First-principles data

formula & space group & case & measured & method & remark & average volume per atom [Å³/atom] \\
\hline
Ag4 In1 Sn1 & P4/mmm, No. 123 & - & - & PBEsol & - & 18.9 \\
Al2 As4 B1 Ga1 & P3m1, No. 156 & - & - & GFN1-xTB (tight binding) & - & 20.0 \\
CoPtSi4 & P4/mmm & at 12 GPa & - & SevenNet-0 (machine-learned potential) & doubtful: it relaxed to a cell whose proportions differ from the given one's by over 8% & 13.4 \\
Mg1 Rh5 & P-62m, No. 189 & -1% (0001) biaxial strain & - & r2SCAN & - & 13.9 \\
In1 N6 Y5 & P2/m, No. 10 & +1.6% (010) biaxial strain & - & PET-OMat-S (machine-learned potential) & - & 14.8 \\
C1 Cd1 N2 & I-42d, No. 122 & -0.75% (100) biaxial strain & unstrained C1 Cd1 N2 (R-3m): volume 13.10 Å³/atom (diffraction) & HSE06 & - & 17.1 \\
ordered Ca4Sn0.5Ge0.5P & I4/mmm, No. 139 & P = 3 GPa & - & r²SCAN+SOC & - & 27.8 \\
Ag3 Ga2 In1 O6 & C2/m, No. 12 & - & - & LDA & - & 12.4 \\
AgBTe2 & I-42d & - & - & r2SCAN & - & 24.3 \\
ordered In0.5Ga0.5S & P21/m, No. 11 & - & - & HISS & - & 28.4 \\
Al1 Co2 Ir1 Pt2 & P4mm, No. 99 & - & - & MACE-MPA-0 (machine-learned potential) & - & 13.6 \\
cubic CaZrF6 & - & - & - & HSE06 & - & 19.5 \\